DFT results

optB88-vdW run on tantalum phosphide (TaP) (Fm-3m, No. 225) finished: bulk modulus B = 181 GPa; vs measured: TaP (I41md): bulk modulus = 225 GPa (synchrotron XRD in a diamond anvil cell)
PW91 run on B1 yttrium monosulfide finished: bulk modulus B = 95 GPa; vs measured: bulk modulus = 96.95 GPa (single crystal, from ultrasonic single-crystal elastic constants)
r2SCAN run on CdHgSe2 (R3m) finished: bulk modulus B = 51 GPa
r2SCAN run on NaNbO3 (Pm-3m) finished: bulk modulus B = 199 GPa; vs measured: NaNbO3 (Pbcm): bulk modulus = 157.5 GPa (298 K)
PET-MAD-S 1.6 (machine-learned potential) run on CoPtOSe (R3m, No. 160) finished: bulk modulus B = 173 GPa
PET-OMat-S (machine-learned potential) run on SiNbAlC (P-3m1, No. 164) finished: bulk modulus B = 132 GPa
PBEsol run on 2H-zinc selenide (remark: doubtful) finished: bulk modulus B = 69 GPa; vs measured: ZnSe (zincblende, F-43m): bulk modulus = 62 GPa (ultrasonic)
PBE run on K (Im-3m) finished: bulk modulus B = 4 GPa; vs measured: bulk modulus = 3.3 GPa (300 K)
SevenNet-0 (machine-learned potential) run on VTa2NbO8 (Cmm2) finished: bulk modulus B = 193 GPa
LDA run on wurtzite aluminum antimonide (P63mc, No. 186) finished: bulk modulus B = 56 GPa; vs measured: AlSb (F-43m): bulk modulus = 59.4 GPa (300 K)
PBEsol run on zinc-blende ZnS (F-43m) finished: bulk modulus B = 77 GPa; vs measured: bulk modulus = 76 GPa (cubic ZnS type, mean cation polyhedral modulus, equals crystal's by symmetry)
MACE-MPA-0+D3(BJ) (machine-learned potential) run on ordered In0.5Ga0.5Sb (P3m1, No. 156) finished: bulk modulus B = 48 GPa
EAM (force field) run on Cu3Co3Fe2 (P4mm, No. 99) finished: bulk modulus B = 136 GPa
PBE run on B3NP2 (P3m1) finished: bulk modulus B = 190 GPa
PET-MAD-S 1.6 (machine-learned potential) run on RuMoN2 (R-3m) finished: bulk modulus B = 283 GPa
PET-MAD-S 1.6 (machine-learned potential) run on Sn3Si5Ge8 (Pmm2) finished: bulk modulus B = 66 GPa
r2SCAN run on magnesium sulfide (MgS) (Fm-3m, No. 225), on the lattice of MgSe finished: bulk modulus B = 41 GPa; vs measured: unstrained MgS (Fm-3m): bulk modulus = 78.9 GPa
SevenNet-0 (machine-learned potential) run on CoMnTi (Imma, No. 74) finished: bulk modulus B = 156 GPa
PET-OMAD-S (machine-learned potential) run on SnGe4SiN8 (C2/m) finished: bulk modulus B = 223 GPa
rigid-ion Morse (force field) run on ZnCoO2 (P1, No. 1) finished: bulk modulus B = 133 GPa
PBEsol run on Ga4PN3 (P-43m, No. 215) finished: bulk modulus B = 147 GPa
PET-OMat-S (machine-learned potential) run on thallium gallium telluride (TlGaTe2) (R-3m, No. 166) finished: bulk modulus B = 30 GPa
PET-OMAD-S+D3(BJ) (machine-learned potential) run on Mg3Se2Te (P63mc) finished: bulk modulus B = 45 GPa
PBEsol run on SrNa4Se2I2 (P4/mmm, No. 123) finished: bulk modulus B = 18 GPa